Calculated properties

Within G0W0 with the Bethe-Salpeter equation (from r2SCAN), monoclinic YIn3Cl6 (space group P21) is found to have a computed optical gap by G0W0 and the Bethe-Salpeter equation of 4.14 eV, an energy of the lowest direct exciton by G0W0 and the Bethe-Salpeter equation of 4.15 eV and a computed binding energy of the exciton that the optical gap counts of 0.58 eV.
tetragonal AgMgAlF6 (space group P42/mmc) was studied in HSE, where its computed band gap equals 5.18 eV.
Within r2SCAN+U, tetragonal CoTaO4 (space group I41md) is found to have an energy above competing phases of 72 meV/atom.
Ce3PaSc2 (space group I41/amd) (no spin) was studied in r²SCAN, where its bulk modulus equals 46 GPa.
orthorhombic K2Cr3As3 (space group Amm2) (spin polarisation off) was studied in r²SCAN, where its volume equals 22.2 Å³ per atom.
Within HSEsol, LuInN2 (space group R-3m) is found to have a net magnetic moment of 0.00 μB per atom.
Li2MnF6 (space group P42/mnm) was studied in r2SCANh, where its largest atomic moment equals 2.48 μB, its magnetisation equals 0.39 T and its lead of parallel spins over the best other order equals 0.0 meV per magnetic atom.
Within HSEsol, hexagonal KNa2Be3Sb3 (space group P-6m2) is found to have a volume of 24.0 Å³ per atom.
Within r²SCAN, orthorhombic Tb6OsIr (space group Amm2) is found to have a density of 10.35 g/cm³, an energy above competing phases of 29 meV/atom and a states at Fermi level of 0.75 per eV per atom.
Within r2SCAN+U, tetragonal Ba2FeMoO6 (barium iron molybdate) (space group I4/mmm) is found to have a net magnetic moment of 0.00 μB per atom. As measured, Ba2FeMoO6 (double perovskite, Fm-3m) has a saturation moment per atom of 0.3 μB (polycrystal, high-field value, low temperature, SQUID magnetometry).
Ba3Zr2S7 (space group I4/mmm) was studied in HSE, where its computed band gap equals 1.24 eV. As measured, Ba3Zr2S7 (P42/mnm) has a band gap of 1.28 eV (single crystal, 295 K, photoluminescence peak).
TlPbLaSe6 (space group I422) was studied in r²SCAN, where its density equals 6.63 g/cm³, its energy above competing phases equals 32 meV/atom and its cohesive energy equals 3.54 eV/atom.